- Cu2ScO4 (111) (C2/c), terminated by Cu over 2 O, from the bulk band edges: DFT-r2SCAN electron affinity χ 5.33 eV
- schafarzikite-type MgSb2O4, Mg-site vacancy (V_Mg), growth conditions most conducive to defect formation: r2SCAN with HSE06 band edges (remark: further charges may be stable) defect formation enthalpy with the Fermi energy at midgap 2.95 eV
- InBr3 (R-3): r2SCAN+rVV10 V/N 30.8 Å³ per atom [measured: InBr3 (C2/m): volume = 30.33 Å³/atom (diffraction)]
- bronze-phase TiO2 (110), terminated by O over O and Ti: DFT-r2SCAN Δz of surface O (positive away from the slab center) 0.01 Å
- Cu2CoSnS4 (I-42m), Cu migration by the interstitial mechanism, charge: 1, path: the easiest that leads in all three directions: r2SCAN on a learned potential's paths Em (3D) 0.23 eV
- SiO2 (100) (I-43m), terminated by a half-occupied layer of O over Si, from the bulk band edges: DFT-r2SCAN electron affinity χ 4.10 eV [measured: SiO2 (phase not stated): electron affinity = 0.9 eV]
- Bi2OSe2 (102) (P4/nmm), terminated by Bi over Bi and O, from the bulk band edges: r2SCAN+rVV10 ionization energy 4.38 eV
- BaSb2Se4 (P21/c), Co incorporated on the Sb sublattice (Co_Sb), Wyckoff position 4e at (0.4, 0.03, 0.59): r2SCAN+rVV10 with HSE06 band edges number of unpaired electrons in the 0 charge state 2, number of unpaired electrons in the -1 charge state 3, number of unpaired electrons in the -2 charge state 2
- ScAl3C3 (P63/mmc), C-site vacancy (V_C), 4f site at (1/3, 2/3, 0.09): DD-RSH-CAM (remark: further charges may be stable) (2+/+) thermodynamic transition level above the valence band edge 0.77 eV, (2+/+) thermodynamic transition level below the conduction band edge 0.00 eV, (+/0) thermodynamic transition level above the valence band edge 0.77 eV, (+/0) thermodynamic transition level below the conduction band edge 0.00 eV
- CdxMg1−xTe (x = 0.743) (F-43m), random mixed crystal: r2SCAN+rVV10 enthalpy of mixing 1.7 meV/atom, interaction parameter Ω 0.018 eV per shared site, mass per unit volume 5.26 g cm⁻³, relative volume of mixing ΔV_mix/V_Vegard -0.1 %
- K3PaSn2S6 (C2/m), S-site vacancy (V_S), Wyckoff position 4i (0.26, 0, 0.71): DFT-HSE06 (2+/+) thermodynamic transition level above the valence band edge 0.88 eV, (2+/+) thermodynamic transition level below the conduction band edge 1.18 eV
- tungstenite (WS2) (P63/mmc), interstitial N atom (N_i): DFT-HSE06 zero-phonon line for electron capture in charge state 0 0.82 eV, Franck–Condon shift for electron capture at charge 0 0.12 eV, ⟨ħω⟩ (e⁻ capture, initial q = 0) 45 meV, lower bound to the Huang-Rhys S factor for electron capture at a centre in charge state 0 2.7, classical barrier for nonradiative electron capture in the 0 charge state 1.05 eV, free-to-bound emission peak (radiative electron capture, initial q = 0) 0.70 eV
- half-Heusler YbPdBi: r2SCAN+rVV10 magnetic moment 0.00 Bohr magnetons per atom
- Ti2Co3Ga (P-3m1), (0001) surface, ending in half a plane of Co over Ti: DFT-r2SCAN work function φ 3.52 eV
- Y2B3C2 (110) (Cmmm), terminated by Y over B: DFT-r2SCAN Δz of surface Y (positive away from the slab center) -0.05 Å
- Cu2MgSiTe3S (110) (Cm), terminated by a half-occupied layer of Mg over Te, from the bulk band edges: r2SCAN+rVV10 ionization energy 5.35 eV